DFT results

rhombohedral CaGa₂As₂ (R3̄m), uniaxial strain ε = -2% along [112̄0]
functional: PBE
atomic volume: 23.5 Å³/atom

chalcopyrite BeSnAs₂, uniaxial strain ε = +1% along [110]
functional: PBEsol
E_strain: 0.767 meV atom⁻¹
σ (uniaxial, tension positive): 1.117 GPa

trigonal Zn₂SeTe (P3m1)
functional: LDA
lowest optical-branch frequency at the BZ center (negative for an imaginary mode): 43.72 cm-1

CdSnO2 (P4mm), on the lattice of CaSnO2
functional: PBE0@PBE
remark: doubtful: the step to a band edge, which was taken from another method's bands, may not hold here
calculated minimum direct energy gap: 1.984 eV

TaWS4 (P-6m2)
functional: PBE+D3(BJ)
atomic volume: 18.1 Å³/atom

monoclinic Mg₃CdHgSSe₄ (Pm), (001) in-plane biaxial strain of +1.2%
functional: PBE
harmonic mean of the directional hole effective masses: 0.272 m₀

trigonal Ga₂PAs (P3m1)
functional: PET-OMat-S+D3(BJ) (machine-learned potential)
bulk modulus B: 73 GPa

HfZrSe₆, two-dimensional (2D) nanosheet, isotropic in-plane strain of +2%
functional: LDA+SOC
calculated minimum direct energy gap: 0.570 eV

Ti (P6/mmm)
functional: PBE
atomic volume: 17.1 Å³/atom
experiment: Ti (P63/mmc): volume = 17.66 Å³/atom (diffraction)

trigonal SiSSe (P3m1)
functional: rev-vdW-DF2
calculated bandgap: 0.61 eV

TaMo3S5Se3 (Pm), -1.5% uniaxial strain along [001]
functional: PBE+D3(BJ)
DOS within ~0.4 eV of E_F: 0.231 states/eV per atom
E_strain: 1.181 meV atom⁻¹
σ (uniaxial, tension positive): -1.133 GPa

monoclinic Sc₅Y₂N₇ (C2/m)
functional: PBE
remark: doubtful: it includes the strain energy of another functional's geometry
formation energy: -1.84 eV/atom

triclinic YSc₂GaN₄ (P1)
functional: PET-OMat-S (machine-learned potential)
atomic volume: 12.3 Å³/atom

triclinic Hg₄S₂SeTe (P1), P1 atomic arrangement with 50% mixed pairs
functional: PBE
formation energy: -0.27 eV/atom

trigonal In₃GaTeSe₃ (P3m1)
functional: HSE06@PBE
calculated bandgap: 0.84 eV

cubic niobium nitride (Fm3̄m)
functional: PBE+SOC
atomic volume: 10.8 Å³/atom
experiment: volume = 10.57 Å³/atom (diffraction)

orthorhombic SrTaNb₂O₆ (Amm2)
functional: PBE
remark: doubtful: it includes the strain energy of another functional's geometry
formation energy: -2.31 eV/atom

hexagonal tungsten mononitride (P6₃mc)
functional: PBEsol
formation energy: -0.21 eV/atom
experiment: WN (phase not stated): formation enthalpy = -24 kJ/mol

B2 CoFe (Pm3̄m)
functional: PBE
remark: doubtful
DOS within ~0.2 eV of E_F: 0.724 states/eV per atom
average electron speed at the Fermi level: 3.819 10⁵ m/s

YCrO3 (R-3c)
functional: MACE-MPA-0 (machine-learned potential)
atomic volume: 11.5 Å³/atom

tetragonal WMoO₆ (P4/n), uniaxial strain ε = -0.75% along [100]
functional: PBE
remark: doubtful
harmonic mean of the directional hole effective masses: 4.648 m₀

monoclinic GaAl₂BN₄ (Cm)
functional: PBE+D3(BJ)
conduction-band effective mass: 0.37 m₀

tetragonal silver gallium telluride (I4̄2d)
functional: LDA
single-crystal elastic constant C33: 67.20 GPa
single-crystal elastic constant C44: 26.66 GPa
ν_VRH: 0.336
polycrystalline longitudinal sound velocity: 3.616 km s⁻¹
polycrystalline shear wave velocity: 1.797 km s⁻¹
Debye temperature from elastic constants: 194.6 K
experiment: longitudinal speed of sound = 2.99 km/s, Debye temperature = 212 K (chalcopyrite)

anatase HfO2 (I41/amd)
functional: WC
formation energy: -3.52 eV/atom
experiment: HfO2 (monoclinic, P21/c): formation enthalpy = -1144.7 kJ/mol, or -3.9547 eV/atom (298 K)

orthorhombic Fe₃Co₅ (Amm2), (001) in-plane biaxial strain of -1.2%
functional: PBEsol
unit-cell parameter a: 4.046 Å
b: 4.849 Å
c-axis length: 8.644 Å
density: 9.052 g/cm^3
avg. NN distance r_NN: 2.416 Å
minimum distance from Fe to its nearest neighbors: 2.418 Å

TiSiC2 (P3m1)
functional: PBE
calculated bandgap: 1.08 eV

baddeleyite-type TaNO, uniaxial strain ε = +0.75% along [100]
functional: PET-MAD-S 1.6 (machine-learned potential)
E_strain: 0.636 meV atom⁻¹
σ (uniaxial, tension positive): 2.567 GPa

tetragonal Fe₂Co₂PtNi (P4/mmm)
functional: MACE-MPA-0 (machine-learned potential)
formation energy: -0.02 eV/atom

tetragonal ThBi₂ (P4/nmm), at p = 1 GPa
functional: PBEsol
remark: without LO-TO splitting
highest Γ-point phonon frequency: 122 cm-1

cubic lead zirconate (Pm3̄m), at the lattice parameters of PbTiO₃
functional: HSE03
calculated minimum direct energy gap: 3.236 eV

CuCl2 (P-3m1)
functional: LDA
magnetization M: 0.32 μB per atom

orthorhombic Ti₂TaVSi₄ (Pmmm), uniaxial strain ε = +2.4% along [100]
functional: PBEsol
atomic volume: 14.2 Å³/atom